Calculated properties

| Crystal | Symmetry | Case | Method | Volume [Å³/atom] | observed |
|---|---|---|---|---|---|
| RbNa2Nb3O9 | Pmc21 | - | r2SCAN+rVV10 | 12.6 | - |
| TlAgHgI$_4$ | I$\bar{4}$, No. 82 | - | HSE | 48.6 | - |
| RbAlTiO$_4$ | Pnn2, No. 34 | NM calculation | r²SCAN | 17.0 | - |
| ZrGeO$_4$ | I4$_1$/amd, No. 141 | - | r²SCAN | 11.8 | ZrGeO4 (I41/a): volume 10.41 Å³/atom (diffraction) |
| Ti4RhN2 | I4/mmm | - | r²SCAN | 12.2 | - |
| BiGaO$_3$ | R3c, No. 161 | - | GGA-PBEsol | 12.0 | - |
| Hf$_3$Pt$_3$Sb$_4$ | I$\bar{4}$3d, No. 220 | - | r²SCAN | 20.8 | - |
| BaPd$_2$P$_2$ | P4/mmm, No. 123 | - | r²SCAN | 20.9 | - |